Computed values

formula & space group & case & measured & method & remark & top optical phonon [cm⁻¹] \\
\hline
hcp Hf & - & (10-10) biaxial strain, ε = -1% & - & HSEsol & without LO-TO splitting & 98 \\
zircon-type ScVO4 & I41/amd, No. 141 & - & highest zone-centre phonon 914.2 cm⁻¹ (powder, Raman) & DFT-PBEsol & without LO-TO splitting & 922 \\
Cs2N3Br & P4/mbm, No. 127 & - & - & PET-OMat-S (machine-learned potential) & without LO-TO splitting & 2126 \\
RbLiHgTe & F-43m & - & - & AM05 & without LO-TO splitting & 124 \\
orthorhombic SiS2 & - & [100] axis strained uniaxially by -3% & unstrained SiS2 (bulk chain structure of edge-sharing tetrahedra, Ibam): highest zone-centre phonon 630 cm⁻¹ (Raman) & optPBE-vdW & without LO-TO splitting & 595 \\
MgTiPd2 & Fm-3m & on the lattice of MgHfPd2 & - & SevenNet-0 (machine-learned potential) & without LO-TO splitting & 216 \\
Sr2AuBiO6 & C2/m, No. 12 & (010) biaxial strain, ε = +1.6% & - & DFT-PBEsol & without LO-TO splitting & 655 \\
KIBr2 & P63/mmc, No. 194 & - & - & MACE-MPA-0 (machine-learned potential) & without LO-TO splitting & 226 \\
Ta4Au & I4/m & +2% biaxial strain in the (110) plane & - & DFT-PBEsol & without LO-TO splitting & 181 \\
IrAu3 & Pm-3m & - & - & SevenNet-0 (machine-learned potential) & without LO-TO splitting & 117 \\
V3MoO6 & R3, No. 146 & - & - & PET-OMat-S (machine-learned potential) & without LO-TO splitting & 646 \\
Ti2PtPd & Cmmm, No. 65 & - & - & DFT-PBEsol & without LO-TO splitting & 285 \\
AgAuIn2S4 & I-4, No. 82 & - & - & DFT-HSE06 & without LO-TO splitting & 327 \\
Zn3Hg3SeTe5 & Pmm2 & - & - & PET-OMat-S+D3(BJ) (machine-learned potential) & without LO-TO splitting & 190 \\
Ca3SnF2 & Cmcm & -0.8% biaxial strain in the (001) plane & - & DFT-PBEsol & without LO-TO splitting & 400 \\
Ta2MoIr & P4/mmm, No. 123 & - & - & DFT-r2SCAN & doubtful: differences from other cells or methods may come from unequal k-meshes, smearings or other settings; without LO-TO splitting & 240 \\
VRhSb & F-43m, No. 216 & - & - & MACE-MPA-0 (machine-learned potential) & without LO-TO splitting & 181 \\
Al2B3N5 & Imm2, No. 44 & (001) biaxial strain, ε = -2% & - & DFT-PBEsol & without LO-TO splitting & 1063 \\
HgZn3Se2Te2 & R3m & -1% uniaxial strain along [1-100] & - & DFT-PBEsol & without LO-TO splitting & 220 \\
BaAsPN4 & Cc, No. 9 & - & - & PET-MAD-S 1.6 (machine-learned potential) & without LO-TO splitting & 1017 \\
CaAu2AgZn2 & P-3m1 & -2% biaxial strain in the (0001) plane & - & DFT-PBEsol & without LO-TO splitting & 202 \\
Al2ZnSnN4 & Pm, No. 6 & - & - & MACE-MPA-0+D3(BJ) (machine-learned potential) & without LO-TO splitting & 693 \\
NaLiIn2Te4 & I-4, No. 82 & - & - & DFT-HSE06 & without LO-TO splitting & 261 \\
SbRhF6 & R-3, No. 148 & - & - & DFT-PBEsol & without LO-TO splitting & 516 \\
PtBiTe & Pmn21, No. 31 & cell parameters taken from PtSbTe & - & DFT-r2SCAN & without LO-TO splitting & 179 \\
KRhTe2 & P-3m1, No. 164 & - & - & AM05 & without LO-TO splitting & 206 \\
B20 RuGe & P213 & +2% uniaxial strain along [111], other dimensions held & - & PET-OMat-S (machine-learned potential) & without LO-TO splitting & 282 \\
CaPdCu & Imma, No. 74 & - & - & PET-OMat-S (machine-learned potential) & without LO-TO splitting & 221 \\
Ti4GaSn & P-6m2, No. 187 & -4.5% (11-20) biaxial strain, out-of-plane dimension fixed & - & DFT-PBEsol & without LO-TO splitting & 375 \\
CuInS2 & P3m1, No. 156 & - & CuInS2 (I-42d): highest zone-centre phonon 328 cm⁻¹ (infrared spectroscopy) & DFT-PBEsol & without LO-TO splitting & 329 \\
scheelite-type ZrGeO4 & - & (100) biaxial strain, ε = -0.8% & unstrained ZrGeO4 (I41/a): highest zone-centre phonon 802 cm⁻¹ (powder, Raman spectroscopy) & DFT-r2SCAN & without LO-TO splitting & 802 \\
Ru2Ge3 & P-4c2, No. 116 & - & - & PET-MAD-S 1.6 (machine-learned potential) & without LO-TO splitting & 315 \\